formula  symmetry  system  theory  remark  result  measured
rhombohedral Cu₄ICl₃  R3m, No. 160  Se_{I} center, at a (111) biaxial strain of -1% (ordered structure's axes), site fraction 1/4  GGA-PBEsol  -  cell length a 7.671 angstrom; unit-cell edge length c 9.432 angstrom; average distance from the dopant site to its 4 nearest neighbors 2.282 angstrom; relative change in volume per atom -0.979 %  -
rhombohedral In₂TeSe  R3m, No. 160  two-dimensional crystal, 3L  r2SCAN+D3(BJ)  doubtful  E_vac − E_CBM 4.30 eV  -
TaMoAs2I2  Cm  -  rev-vdW-DF2  doubtful: it includes the strain energy of another functional's geometry  enthalpy of formation -0.12 eV/atom  -
monoclinic ZrTiGeSi₃  C2, No. 5  -  PET-MAD-S 1.6 (machine-learned potential)  -  shear modulus (VRH average) 82.15 GPa; E_Hill 199.6 GPa  -
trigonal Si₂GeSn  P3m1, No. 156  (11-20) slab, H-terminated 6.1 Å slab  r²SCAN  -  theoretical min. direct gap 2.652 eV  -
trigonal PtNiAl₃  P3m1, No. 156  -  GGA-PBEsol  -  enthalpy of formation -0.78 eV/atom  -
orthorhombic WVC₂  Pmm2, No. 25  -  GGA-PBEsol  -  cell length a 2.759 angstrom; cell length b 2.854 angstrom; unit-cell edge length c 4.932 angstrom  -
rutile VO₂  -  -  GGA-PBE  -  electronic density of states near the Fermi level (within about 0.4 eV) 0.521 states/eV per atom; spin polarization P close to the Fermi level 79.52 %; maximum local spin moment 1.039 μB  -
4H-SnS₂  -  two-dimensional crystal, 3L  PBE+D3(BJ)  -  theoretical electronic band gap 1.36 eV  bulk SnS2 (4-layer polytype, P63mc): band gap = 2.22 eV (optical absorption)
monoclinic Al₅GaNP₂As₃  Cm, No. 8  neutral P_{As} center (site 2 of 3), 36 atoms per supercell  HSE06@PBE  -  theoretical maximum gap around the Fermi energy 0.740 eV; theoretical HOMO-LUMO gap 0.740 eV  -
rhombohedral InGaAsBi  R3m, No. 160  (11-20) slab, d_slab = 13.2 Å  r2SCAN+D4  -  E_vac − E_CBM 4.07 eV  -
tetragonal Si₅C₄Ge  I-4, No. 82  In_{Si} center (4-fold site), 1 out of 20  GGA-PBE  -  theoretical maximum gap around the Fermi energy 0.858 eV; theoretical HOMO-LUMO gap 0.000 eV  -
GeSiSO3  P1  -  r²SCAN  -  enthalpy of formation -1.91 eV/atom  -
α-ZnP₂  -  (001) slab, d_slab = 18.4 Å  GGA-PBEsol  -  surface energy γ 0.60 J/m²  -
monoclinic Ni₃Al₄  C2/m, No. 12  (001) slab, d_slab = 4.5 Å  BLYP  -  electronic density of states near the Fermi level (within about 0.2 eV) 0.566 states/eV per atom  -
In9Ga3Se6Te5S  P31m  -  HSE06@PBE  doubtful: the gap is so narrow that the bands may be crossed or inverted  theoretical electronic band gap 0.13 eV  -
trigonal TaNbCN  P3m1, No. 156  Pb_{Ta} center, 1 out of 9  GGA-PBE  -  electronic density of states near the Fermi level (within about 0.4 eV) 0.357 states/eV per atom  -
CuPt-ordered Ga2PAs  R3m  (11-20) surface, 7.8 Å film  PBEsol+D3(BJ)  -  E_vac − E_VBM 5.15 eV  -
alpha-cristobalite GeO₂  P4₁2₁2, No. 92  (001) slab, d_slab = 12.6 Å  rSCAN  -  E_vac − E_CBM 5.69 eV  -
trigonal WMoS₃Se  P3m1, No. 156  P_{S} center (site 3 of 3), 16.7% P-doped  GGA-PBE  -  theoretical HOMO-LUMO gap 0.000 eV  -
hexagonal MnCo  P-6m2, No. 187  (11-20) slab, d_slab = 7.3 Å  r²SCAN  -  electronic density of states near the Fermi level (within about 0.2 eV) 0.954 states/eV per atom; spin polarization P close to the Fermi level -37.48 %; maximum local spin moment 3.899 μB  -
δ′-Ti₂N  -  (001) slab, d_slab = 6.6 Å  GGA-PBEsol  -  electronic density of states near the Fermi level (within about 0.2 eV) 0.699 states/eV per atom  -
WMo3Se8  Pmm2  -  GFN1-xTB (tight binding)  doubtful: it relaxed to a cell whose proportions differ from the given one's by over 8%  theoretical electronic band gap 1.10 eV  -
TiSnS₂Se₂  -  two-dimensional crystal  GGA-PBEsol  -  electronic density of states near the Fermi level (within about 0.4 eV) 0.251 states/eV per atom  -